Simulation summary

When Ir2P3N (space group #4) is calculated with SevenNet-l3i5 (machine-learned potential) (remark: doubtful: it relaxed to a cell whose proportions differ from the given one's by over 8%), the bulk modulus B0 is 158 GPa. When Ag3PdZn2Si4 (space group #5) is calculated with DFT-r2SCAN, the bulk modulus B0 is 98 GPa. When ordered ZrTe0.5Se0.5 (space group #26) is calculated with DFT-r2SCAN, the bulk modulus B0 is 93 GPa. When InAl3As3Sb (space group #160) is calculated with DFT-PBEsol, the bulk modulus B0 is 62 GPa. When Cd4SSe2Te (space group #38) is calculated with PET-OMat-S+D3(BJ) (machine-learned potential), the bulk modulus B0 is 48 GPa. We ran PET-OMat-S (machine-learned potential) on Sr4MnRe3Si4 (space group #121) (remark: not the ground state) and found that its bulk modulus B0 is 38 GPa. When YIrPtSi2 (space group #129) is calculated with PET-MAD-S 1.6 (machine-learned potential), the bulk modulus B0 is 152 GPa. When LaPdZn (space group #62) is calculated with DFT-PBEsol, the bulk modulus B0 is 84 GPa. We ran DFT-r2SCAN on ordered YSe0.25S1.75 (space group #1) and found that its bulk modulus B0 is 74 GPa. We ran DFT-PBEsol on TiFeSi (space group #62) and found that its bulk modulus B0 is 197 GPa. We ran DFT-PBEsol on La3YSn4 (space group #8) and found that its bulk modulus B0 is 64 GPa. When ordered Ta0.8Nb0.2Mo (space group #123) is calculated with DFT-PBEsol, the bulk modulus B0 is 244 GPa. We ran SevenNet-0+D3(BJ) (machine-learned potential) on Cu4Ge2Se5S (space group #1) and found that its bulk modulus B0 is 70 GPa. We ran DFT-PBEsol on RhCo (space group #123) and found that its bulk modulus B0 is 232 GPa. We ran EAM (force field) on PtPd2Cu (space group #63) and found that its bulk modulus B0 is 211 GPa. When Zr2Pd2InSb (space group #122) is calculated with PET-OMAD-S (machine-learned potential), the bulk modulus B0 is 122 GPa. When YAu4Zn3 (space group R-3m) is calculated with DFT-PBEsol, the bulk modulus B0 is 114 GPa. When Ta2TiNb3Pt2 (space group #5) is calculated with MACE-MPA-0 (machine-learned potential), the bulk modulus B0 is 228 GPa. We ran MACE-MPA-0 (machine-learned potential) on CoMoAs2 (space group #194) and found that its bulk modulus B0 is 180 GPa. When TaWS4 (space group #51) is calculated with rVV10, the bulk modulus B0 is 58 GPa. Experimentally, CuInSe2 (I-42d) has a bulk modulus of 72 GPa (X-ray diffraction in a diamond anvil cell). We ran DFT-r2SCAN on CuInSe2 (space group #121) and found that its bulk modulus B0 is 24 GPa. We ran PET-MAD-S 1.6 (machine-learned potential) on La2IrPd (space group Amm2) and found that its bulk modulus B0 is 72 GPa. We ran PET-OMat-S (machine-learned potential) on Ru2Co5 (space group #166) and found that its bulk modulus B0 is 210 GPa. When TiZnGa (space group #194) is calculated with DFT-PBEsol, the bulk modulus B0 is 125 GPa.